Crystal  Space group  System  Functional  Remark  Result  expt.
Cs2PbBrI5  I4mm  -  PBEsol  -  formation energy -1.08 eV/atom  -
In2 S1 Se2  P-3m1, No. 164  +2% biaxial strain in the (0001) plane  r2SCAN+D3(BJ)  -  energy relative to the unstrained cell 7.679 meV/atom; mean in-plane stress, positive in tension 2.413 GPa  -
Ca1 La2 O6 Zr1  P2_1/c, No. 14  -  PBEsol  -  formation energy -3.42 eV/atom  -
ordered GaP0.5As0.5  P3m1, No. 156  on the lattice of Al2PAs  GFN1-xTB (tight binding)  -  elastic constant C44 29.61 GPa; Poisson's ratio (Hill average) 0.321; longitudinal speed of sound in a polycrystal 5.464 km/s; transverse speed of sound in a polycrystal 2.803 km/s; elastic Debye temperature 336.4 K  -
O8 Si1 Sn1 Zn4  I-4, No. 82  -  PBEsol  -  electron effective mass 0.25 m_e  -
wadsleyite (dimagnesium silicate)  Imma, No. 74  +1% uniaxial strain along [001]  LAK  -  calculated smallest direct gap 5.694 eV  unstrained Mg2SiO4 (forsterite, Pnma): band gap = 8.8 eV
hexagonal WC  P-6m2  +3.6% shear strain between [1-100] and [11-20]  SevenNet-0 (machine-learned potential)  -  lowest optical phonon at the zone centre (negative if imaginary) 399.6 cm⁻¹  -
La1 Sr1  P-6m2, No. 187  -  LDA  -  density of states within about 0.2 eV of the Fermi level 1.674 states/eV per atom; mean Fermi velocity 2.346 10⁵ m/s; energy relative to the Cmmm structure -24.22 meV/atom  -
γ-TiAl  P4/mmm  +2% uniaxial strain along [100]  MACE-MPA-0 (machine-learned potential)  -  lowest optical phonon at the zone centre (negative if imaginary) 230.2 cm⁻¹  -
ordered Sn0.125Si0.875  Pm, No. 6  -1.5% biaxial strain in the (001) plane  WC  doubtful: the gap is so narrow that the bands may be crossed or inverted  calculated band gap 0.10 eV  -
Ge2 Pb1 Si1  P3m1, No. 156  +2.4% shear strain between [11-20] and [1-100]  r2SCAN+rVV10  -  density of states at the Fermi level 0.096 states/eV per atom  -
Mg3 Se1 Si1  P3m1, No. 156  -  r2SCAN  -  density 2.696 g/cm³; mean distance to the nearest neighbour 2.639 Å; lattice constant a 4.267 Å; lattice constant c 7.031 Å; mean distance from the Mg site to its first shell of neighbours 3.032 Å  -
O6 Pb1 Sr1 Zr2  I-42m, No. 121  -  r2SCAN  -  calculated band gap 3.88 eV  -
tetragonal strontium titanium oxide  -  +0.75% biaxial strain in the (001) plane  PET-OMat-S (machine-learned potential)  -  energy relative to the unstrained cell 1.237 meV/atom; mean in-plane stress, positive in tension 2.049 GPa  -
Ge1 S1 Se1 Sn1  P2_1/m, No. 11  -  HSE06@PBE  -  calculated smallest direct gap 1.242 eV  -
w-BN  P63mc  -2% biaxial strain in the (11-20) plane  PW91  -  calculated smallest direct gap 8.168 eV  BN (hexagonal (h-BN), P63/mmc): smallest direct gap = 6.45 eV (film, doped, 300 K, photocurrent excitation spectroscopy)
PbCaNb2O6  P4/mmm  -  SevenNet-l3i5 (machine-learned potential)  -  volume 13.6 Å³/atom  -
Cd4ZnHgTe6  Pm  +2.25% uniaxial strain along [010], other dimensions held  r2SCAN+D3(BJ)  -  electron effective mass 0.07 m_e  -
Ca1 Ga1 O6 Sr1 Ta1  I-4, No. 82  +1.2% biaxial strain in the (001) plane  PBE0@PBE  -  calculated band gap 6.78 eV  -
Cu1 Li2 S2  P-4m2, No. 115  P-4m2 order with 33% unlike pairs  PBE  -  energy relative to the P-4m2 order with 67% unlike pairs 77.65 meV/atom  -
MgGeSb2  Pna21  -0.5% biaxial strain in the (001) plane  PBEsol  -  lattice constant a 7.567 Å; lattice constant b 8.967 Å; lattice constant c 7.315 Å; density 4.556 g/cm³; mean distance to the nearest neighbour 2.670 Å; shortest distance from Ge to its first shell of neighbours 2.626 Å  -
molybdenum digermanide  Pnma, No. 62  +1.2% uniaxial strain along [100]  PBEsol  -  density of states within about 0.4 eV of the Fermi level 0.153 states/eV per atom; energy relative to the unstrained cell 1.743 meV/atom; uniaxial stress, positive in tension 3.014 GPa  -
Ba1 Hf1 O6 Sn1 Sr1  P4/nmm, No. 129  -  PBEsol  -  formation energy -2.90 eV/atom  -
B7 Ga1 N6 P2  Cm, No. 8  at 1.5 GPa  PBE+D3(BJ)  -  calculated band gap 0.51 eV  -